Calculated properties

* BIBO (BiB3O6): HSE06 with spin-orbit coupling linear coefficient of the conduction edge's spin splitting in HSE06 0.73 eV Å, overall share of the conduction edge's spins on one axis in HSE06 56 %, excess of the least direct gap over the band gap with spin-orbit coupling in HSE06 0.26 eV, overall share of the valence edge's spins on one axis in HSE06 99 %, valley splitting of the valence edge in HSE06 0.000 meV, share of Rashba's pattern in the conduction edge's spins in HSE06 11 %
* CsCl-type MgPd (Pm-3m, #221), no spin: r2SCAN+rVV10 volume 15.5 Å³ per atom; vs measured: MgPd (Pm-3m): volume 15.78 Å³/atom (diffraction)